Computed values

Task: estimate the SevenNet-l3i5+D3(BJ) (machine-learned potential) result for monoclinic AlGaSc2O6 (No. 8).
Answer: enthalpy of formation -2.96 eV/atom

Q: What does DFT-PBEsol give for trigonal Zn5CaO6 (No. 156)?
A: The enthalpy of formation is -1.66 eV/atom.

Task: estimate the DFT-PBE result for orthorhombic MoTi (No. 65).
Answer: enthalpy of formation -0.08 eV/atom

Task: estimate the SCAN result for trigonal In2PBi (No. 156) (remark: doubtful: it includes the strain energy of another functional's geometry).
Answer: enthalpy of formation -0.10 eV/atom

Q: What does DFT-PBE give for monoclinic Ta2ScYO8 (No. 5)?
A: The enthalpy of formation is -3.20 eV/atom.

Q: What does MACE-MPA-0 (machine-learned potential) give for rhombohedral BiAg3O3 (No. 161)?
A: The enthalpy of formation is -0.53 eV/atom.

Experiment gives HfSiO4 (I41/amd) a formation enthalpy of -2050 kJ/mol, or -3.542 eV/atom (powder, 298 K, drop solution calorimetry).
Task: estimate the DFT-PBEsol result for hexagonal hafnium orthosilicate (No. 187).
Answer: enthalpy of formation -3.04 eV/atom

Task: estimate the SevenNet-0 (machine-learned potential) result for monoclinic TaRhSr4O8 (No. 12).
Answer: enthalpy of formation -2.59 eV/atom

Task: estimate the DFT-PBEsol result for ZrTa2Nb2N5 (R-3m).
Answer: enthalpy of formation -1.32 eV/atom

Q: What does DFT-r2SCAN give for trigonal V5TaCN5 (No. 156)?
A: The enthalpy of formation is -1.02 eV/atom.

Q: What does optB88-vdW give for hexagonal AuAgSr2Sb2 (No. 187) (remark: doubtful: it includes the strain energy of another functional's geometry)?
A: The enthalpy of formation is -0.85 eV/atom.

Q: What does PET-OMat-S (machine-learned potential) give for cubic NbW (No. 221)?
A: The enthalpy of formation is -0.01 eV/atom.

Q: What does DFT-PBEsol give for tetragonal AlAg4Sr5 (No. 123)?
A: The enthalpy of formation is -0.19 eV/atom.

Q: What does DFT-PBE give for trigonal AlCrBe4 (No. 164)?
A: The enthalpy of formation is -0.12 eV/atom.

Task: estimate the DFT-PBE result for Sr2TiIrS6 (I4/m).
Answer: enthalpy of formation -1.17 eV/atom

Task: estimate the PET-OMat-S (machine-learned potential) result for monoclinic AlIn6P2As5 (No. 8).
Answer: enthalpy of formation -0.26 eV/atom

Q: What does DFT-PBEsol give for Ag2In2SeTe3 (Amm2)?
A: The enthalpy of formation is -0.20 eV/atom.

Q: What does rev-vdW-DF2 give for hexagonal Ag4NCl (No. 187)?
A: The enthalpy of formation is 0.63 eV/atom.

Task: estimate the MACE-MPA-0 (machine-learned potential) result for orthorhombic NbTaO5 (No. 63).
Answer: enthalpy of formation -2.76 eV/atom

Task: estimate the rSCAN result for Bi2O2Te (I4/mmm) (remark: doubtful: it includes the strain energy of another functional's geometry).
Answer: enthalpy of formation -0.95 eV/atom

Task: estimate the SevenNet-0+D3(BJ) (machine-learned potential) result for trigonal AlInCu2O4 (No. 164).
Answer: enthalpy of formation -1.55 eV/atom

Task: estimate the DFT (LDA) result for hexagonal CoPdSi (No. 189).
Answer: enthalpy of formation -0.58 eV/atom

Q: What does DFT-PBEsol give for RuPtCu2Al8 (C2) (remark: doubtful: it includes the strain energy of another functional's geometry)?
A: The enthalpy of formation is -0.34 eV/atom.

Task: estimate the revTPSS result for YSc2Ga2N5 (I4mm) (remark: doubtful: it includes the strain energy of another functional's geometry).
Answer: enthalpy of formation -1.08 eV/atom